{"compound": "HgCd₂Se₂Te", "space_group": "No. 156", "method": "r2SCAN-L", "remark": "doubtful: it includes the strain energy of another functional's geometry", "formation energy [eV per atom]": -0.48}
{"compound": "Sc₃CuP₂Te₂", "space_group": "No. 115", "method": "r²SCAN", "softest optical mode frequency at q = 0 (negative if unstable) [cm⁻¹]": 43.61}
{"compound": "AlGa₂BN₄", "space_group": "No. 111", "system": "ε_biax = -0.75% in the (001) plane", "method": "PET-OMAD-S (machine-learned potential)", "volume per atom [A^3/atom]": 9.5}
{"compound": "GaZnCoIr", "space_group": "No. 216", "method": "r²SCAN", "formation energy [eV per atom]": -0.24}
{"compound": "LaZr2Ir2", "space_group": "I4/mmm", "system": "at 1 GPa", "method": "r²SCAN", "ΔV/V [%]": -0.741}
{"compound": "GaW₂C", "space_group": "No. 160", "method": "SevenNet-0 (machine-learned potential)", "remark": "without LO-TO splitting", "highest phonon wavenumber at q = 0 (without LO–TO splitting) [cm⁻¹]": 604}
{"compound": "Pt₂SnS₆", "space_group": "No. 12", "method": "r²SCAN", "hole eff. mass (directional harmonic avg.) [m0]": 1.203}
{"compound": "Al₂WV₃C₂", "space_group": "No. 156", "method": "PBEsol", "K0 [GPa]": 193}
{"compound": "B₅P₃Sb₂", "space_group": "No. 160", "method": "PBEsol0", "volume per atom [A^3/atom]": 13.8}
{"compound": "TbAgTe2", "space_group": "P-421m", "system": "at 1 GPa", "method": "PBEsol", "unit-cell parameter a [angstrom]": 6.920, "lattice parameter c [angstrom]": 9.308, "density [g cm⁻³]": 7.779, "average nearest-neighbor distance [angstrom]": 2.879, "minimum first-shell distance around Ag [angstrom]": 2.853, "maximum first-shell bond length around silver [angstrom]": 2.853}
{"compound": "Al₄Ga₂N₃As₃", "space_group": "No. 156", "method": "r²SCAN", "unit-cell parameter a [angstrom]": 3.561, "lattice parameter c [angstrom]": 17.70, "density [g cm⁻³]": 4.390, "average nearest-neighbor distance [angstrom]": 2.078}
{"compound": "Ba2SrV2O8", "space_group": "R-3m", "method": "PBEsol", "remark": "without LO-TO splitting", "highest phonon wavenumber at q = 0 (without LO–TO splitting) [cm⁻¹]": 891}
{"compound": "Sc₆N₃S₂O", "space_group": "No. 12", "method": "PBEsol", "computed bandgap energy [eV]": 0.00}
{"compound": "3R-MoS₂", "space_group": "No. 160", "system": "at 2 gigapascals", "method": "GFN1-xTB (tight binding)", "remark": "doubtful: it relaxed to a cell whose proportions differ from the given one's by over 8%", "softest optical mode frequency at q = 0 (negative if unstable) [cm⁻¹]": 245.0}
{"compound": "B₄PBiSb₂", "space_group": "No. 160", "method": "PET-OMAD-S (machine-learned potential)", "stiffness matrix element C44 [GPa]": 56.08, "Poisson's ratio (Hill)": 0.233, "polycrystalline longitudinal elastic wave velocity vl [km s⁻¹]": 5.422, "polycrystalline transverse sound velocity [km s⁻¹]": 3.201, "elastic-constant Debye temperature TD [K]": 413.0}
{"compound": "Ca₂SrO₃", "space_group": "No. 71", "method": "AK13", "average high-frequency dielectric constant": 3.333, "mean long-wavelength refractive index": 1.825}
{"compound": "chalcopyrite SnMgAs₂", "method": "r²SCAN", "softest optical mode frequency at q = 0 (negative if unstable) [cm⁻¹]": 67.48, "isotropic average of the lattice thermal conductivity tensor at 300 K [W/(m K)]": 13.63, "basal-plane (⊥ c) lattice thermal conductivity at T = 300 K [W/(m K)]": 13.45, "lattice thermal conductivity in the c direction at 300 K [W/(m K)]": 13.99, "Tr(κL)/3 at 300 K with zero isotopic mass variance [W/(m K)]": 13.91}
{"compound": "skippenite (Bi2Se2Te)", "space_group": "R-3m", "system": "+0.75% biaxial strain in the (0001) plane", "expt.": "unstrained Bi2Se2Te (alloy, R-3m): band gap = 0.25 eV (ARPES at 10-80 K)", "method": "rVV10", "computed minimum direct band gap [eV]": 0.426}
{"compound": "Ruddlesden-Popper SnBa₂O₄", "system": "+1.5% [100] uniaxial strain", "method": "evGW0@r2SCAN", "computed minimum direct band gap [eV]": 5.106}
{"compound": "Co₂LuGe₂", "space_group": "No. 139", "system": "+1.5% [001] uniaxial strain", "method": "HISS", "softest optical mode frequency at q = 0 (negative if unstable) [cm⁻¹]": 108.1}
{"compound": "NbPtSe₄", "space_group": "No. 10", "method": "vdW-DF-cx", "formation energy [eV per atom]": -0.48}
{"compound": "CaCd2ZnTe4", "space_group": "R3m", "method": "SG4", "hole eff. mass (directional harmonic avg.) [m0]": 0.395}
{"compound": "TiBaLi₂O₄", "space_group": "No. 121", "method": "HSE06", "formation energy [eV per atom]": -2.79}
{"compound": "Zn₃C", "space_group": "No. 166", "method": "PBEsol", "remark": "without LO-TO splitting", "highest phonon wavenumber at q = 0 (without LO–TO splitting) [cm⁻¹]": 451}
{"compound": "ordered Sn₀.₅Ge₁.₅C", "space_group": "No. 156", "system": "at 5 gigapascals", "method": "LDA", "volume per atom [A^3/atom]": 15.4}
{"compound": "Al₂GaYN₄", "space_group": "No. 8", "method": "TASK", "hole eff. mass (directional harmonic avg.) [m0]": 1.590}
{"compound": "Ta2ZnAl", "space_group": "I4/mmm", "system": "on the lattice of Ta2AuAl", "method": "r²SCAN", "near-Fermi-level density of states (DOS, window half-width ≈ 0.2 eV) [states/eV per atom]": 0.436, "direction-averaged ωp [eV]": 5.744, "unscreened plasma energy in the basal plane [eV]": 6.319, "ρ0λ averaged over transport directions [10⁻¹⁶ Ω m²]": 11.19, "ρ0λ within the basal plane [10⁻¹⁶ Ω m²]": 9.773}
{"compound": "ordered Ba₀.₅Sr₀.₅AlGaO₄", "space_group": "No. 147", "system": "ε_biax = +0.5% in the (0001) plane", "method": "r²SCAN", "softest optical mode frequency at q = 0 (negative if unstable) [cm⁻¹]": 69.14, "average high-frequency dielectric constant": 3.070, "mean long-wavelength refractive index": 1.752, "birefringence n∥ − n⊥ relative to the optic axis": -0.047}
{"compound": "ordered LiCl₀.₅Br₀.₅", "space_group": "No. 122", "method": "LDA", "average high-frequency dielectric constant": 2.696, "mean long-wavelength refractive index": 1.642, "birefringence n∥ − n⊥ relative to the optic axis": 0.002}
{"compound": "YNaO₂", "space_group": "No. 194", "expt.": "YNaO2 (C2/c): volume = 13.62 Å³/atom (diffraction)", "method": "PBEsol", "volume per atom [A^3/atom]": 13.9}
{"compound": "BiGaSe", "space_group": "No. 11", "method": "LDA", "remark": "doubtful: it includes the strain energy of another functional's geometry", "formation energy [eV per atom]": -0.24}
{"compound": "Mg₂GeO₄", "space_group": "No. 121", "method": "RPA@r2SCAN", "formation energy [eV per atom]": -2.52}